## CaZn3O4 (Amm2), (010) biaxial strain, ε∥ = +2%, ε⊥ = 0
DFT-PBEsol results
mh* (harmonic average over directions): 0.678 m_0
strain energy: 8.433 meV atom⁻¹
average of the two in-plane principal stresses (tension taken as positive): 5.051 GPa

## Ti4Cr2Ge5 (Ibam)
DFT-PBE results
lattice parameter a: 7.862 Å
b lattice parameter: 16.55 Å
c lattice constant: 5.050 Å

## MgCd2S2Se (P3m1), -2.4% biaxial strain in the (11-20) plane, other dimensions held
DFT-PBEsol results
theoretical band-gap energy: 1.09 eV

## TaVN2 (P4/mmm), under 5 GPa pressure
DFT (LDA) results
electronic density of states near the Fermi level (within about 0.2 eV): 0.720 states/eV per atom
avg. Fermi velocity vF: 4.967 10⁵ m/s

## MnFe3 (P4/mmm), (110) biaxial strain, ε∥ = +2%, ε⊥ = 0
DFT (LDA) results
electronic density of states near the Fermi level (within about 0.2 eV): 1.331 states/eV per atom
avg. Fermi velocity vF: 2.289 10⁵ m/s
spin polarization around the Fermi energy: 49.78 %
maximum site-projected spin moment: 2.143 μB

## ordered MgGa0.5Al1.5O4 (Cm), uniaxial ε_[010] = +2.4%, ε⊥ = 0
DFT-PBEsol results
mh* (harmonic average over directions): 1.143 m_0
strain energy: 4.562 meV atom⁻¹
uniaxial stress (tension positive): 6.327 GPa

## HfMn3Fe3SiGe5 (P2), (100) in-plane biaxial strain of +1.6%
AM05 results
magnetic moment: 0.75 μB/atom

## La2FeAlO6 (P4/mmm)
CHGNet 0.3.0 (machine-learned potential) results
lowest optical phonon frequency at Γ (imaginary shown as negative): -205.2 cm^-1

## ordered Hf0.5Zr0.5O2 (Pc)
DFT-PBEsol results
theoretical band-gap energy: 3.99 eV

## Ba2Cu3O4Cl2 (I4/mmm)
DFT-r2SCAN results
average volume per atom: 19.5 Å³/atom
measured: volume = 19.10 Å³/atom (diffraction)

## Pb2ScNbO6 (P4/mmm), with the lattice vectors of Ca2ScNbO6
DFT-PBE results
remark: doubtful
conduction-band effective mass: 0.44 m_0

## WMo2Si6 (C222), (001) in-plane biaxial strain of -4.5%
DFT-PBE results
lattice parameter a: 4.413 Å
b lattice parameter: 7.636 Å
c lattice constant: 6.830 Å
ρ_calc: 7.854 g/cm³
mean nearest-neighbor separation: 2.521 Å
distance from molybdenum to the closest atom in its first coordination shell: 2.536 Å

## NbWSe3S, nanosheet, biaxially strained in plane by +3.2%
CHGNet 0.3.0 (machine-learned potential) results
strain energy: 20.92 meV atom⁻¹
average in-plane stress σ2D (+ tensile, − compressive): 2.977 N/m

## ordered FeCuIn0.5Al0.5 (P-6m2), under 5 GPa pressure
DFT-PBE results
volumetric strain: -3.934 %

## WMo2Al (Ama2), uniaxially strained by +1.2% along [001]
MACE-MPA-0 (machine-learned potential) results
average volume per atom: 15.4 Å³/atom

## ordered Cd0.75Zn0.25Se (Pm)
DFT-PBEsol results
remark: doubtful
static dielectric constant κ: 11.9